Simulation summary

Formula  Symmetry  Theory  Remark  Result  experiment
Bi3O2F5  Pnma  HSE06  -  calculated Eg (direct) 4.72 eV  -
orthorhombic As2PtRb2  No. 63  HSE06  -  calculated Eg (direct) 1.20 eV  -
AlSbO4  Cmmm  HSE06  -  calculated Eg (direct) 3.82 eV  -
chalcopyrite cadmium germanium phosphide  -  HSE06  -  calculated Eg (direct) 1.68 eV; calculated fundamental gap including spin–orbit effects 1.67 eV; ρ_calc 4.56 g/cc; energy relative to the most stable decomposition products -13 meV/atom  band gap = 1.72 eV (chalcopyrite, 298 K, direct), band gap = 1.8 eV (0 K), density = 4.48 g/cm³ (chalcopyrite)
TeSeO4  Ima2  HSE06  -  calculated Eg (direct) 4.31 eV; calculated fundamental gap including spin–orbit effects 4.04 eV  -
wurtzite-stannite Cu2MgSe4Si  -  HSEsol  -  calculated Eg (direct) 2.14 eV; ρ_calc 4.76 g/cc; energy relative to the most stable decomposition products -10 meV/atom  density = 4.676 g/cm³ (orthorhombic, single crystal, calculated from X-ray cell)
trigonal CdO6Sb2  No. 162  HSE06  -  calculated Eg (direct) 3.87 eV  -
monoclinic HgO2 (mercury peroxide)  No. 12  HSE06  -  calculated Eg (direct) 2.88 eV; calculated fundamental gap including spin–orbit effects 2.07 eV; ρ_calc 7.80 g/cc; energy relative to the most stable decomposition products 324 meV/atom  -
praseodymium indate perovskite  -  HSE06  4f levels left out  calculated Eg (direct) 4.22 eV; calculated fundamental gap including spin–orbit effects 4.22 eV  -
tetragonal Bi8Ge5O24Si  No. 82  r²SCANh  -  calculated Eg (direct) 5.00 eV; calculated fundamental gap including spin–orbit effects 4.49 eV; ρ_calc 7.03 g/cc; energy relative to the most stable decomposition products 1 meV/atom  -
trigonal Ba3CdNb2O9 (barium cadmium niobate)  No. 164  HSE06  -  calculated Eg (direct) 4.63 eV  -
tetragonal AgAlCd2O4  No. 121  HSE06  -  calculated Eg (direct) 1.78 eV  -
rhombohedral SSb2Se2  No. 166  HSE06  -  calculated Eg (direct) 0.16 eV; calculated fundamental gap including spin–orbit effects 0.00 eV  SSb2Se2 (alloy, Pnma): band gap = 1.25 eV (nanostructure, optical absorption)
Rb4OBr2  I4/mmm  HSE06  -  calculated Eg (direct) 1.71 eV  -
tetragonal Ag2BaS4Si  No. 121  HSE06  -  calculated Eg (direct) 2.58 eV; calculated fundamental gap including spin–orbit effects 2.01 eV  smallest direct gap = 2.7 eV (powder, diffuse reflectance), band gap = 2.32 eV (powder, diffuse reflectance)
Ba3P14  P21/c  HSE06  -  calculated Eg (direct) 2.47 eV; calculated fundamental gap including spin–orbit effects 2.38 eV  -
monoclinic C2GdKO6  No. 15  HSE06  -  calculated Eg (direct) 6.21 eV; calculated fundamental gap including spin–orbit effects 6.09 eV  -
MgGa2Te4  I-4  HSE06  -  calculated Eg (direct) 2.44 eV  -
AlSiCN  P3m1  r²SCANh  -  calculated Eg (direct) 5.49 eV; ρ_calc 3.26 g/cc; energy relative to the most stable decomposition products 38 meV/atom  -
orthorhombic BaCaP2Zn  No. 36  HSE06  -  calculated Eg (direct) 1.33 eV; calculated fundamental gap including spin–orbit effects 1.18 eV  -
rhombohedral CN  No. 166  HSE06  -  calculated Eg (direct) 3.12 eV  -
Ni2V4O9  Cc  HSE06  -  calculated Eg (direct) 1.20 eV  -
orthorhombic I3InSr  No. 63  HSE06  -  calculated Eg (direct) 3.72 eV; calculated fundamental gap including spin–orbit effects 3.38 eV  -
orthorhombic Tl2S5 (thallium pentasulfide)  No. 19  HSE06  -  calculated Eg (direct) 2.55 eV; calculated fundamental gap including spin–orbit effects 2.29 eV  Tl2S5 (phase not stated): band gap = 1.5 eV
orthorhombic BaCu2Te2  No. 62  HSE06  -  calculated Eg (direct) 1.24 eV  -
monoclinic BiS2 (bismuth disulfide)  No. 12  HSE06  -  calculated Eg (direct) 1.92 eV  -
rock-salt MgSe  Fm-3m  HSE06  -  calculated Eg (direct) 3.54 eV; ρ_calc 4.20 g/cc; energy relative to the most stable decomposition products 16 meV/atom  density = 4.21 g/cm³ (rock salt); MgSe (zinc blende, F-43m): band gap = 4.05 eV (300 K)
tetragonal As4BeGe2Zn  No. 121  HSE06  -  calculated Eg (direct) 0.73 eV; calculated fundamental gap including spin–orbit effects 0.35 eV  -
rhombohedral PbSnTe2  No. 166  HSE06  -  calculated Eg (direct) 0.67 eV  -
rhombohedral ILaO6Rb2  No. 166  HSE06  -  calculated Eg (direct) 4.14 eV  -
monoclinic Al2Te6Zn3  No. 5  HSE06  -  calculated Eg (direct) 2.26 eV; calculated fundamental gap including spin–orbit effects 2.02 eV  -
MgZrO3  I4/mcm  HSE06  -  calculated Eg (direct) 3.59 eV; calculated fundamental gap including spin–orbit effects 3.57 eV; ρ_calc 4.39 g/cc; energy relative to the most stable decomposition products 426 meV/atom  -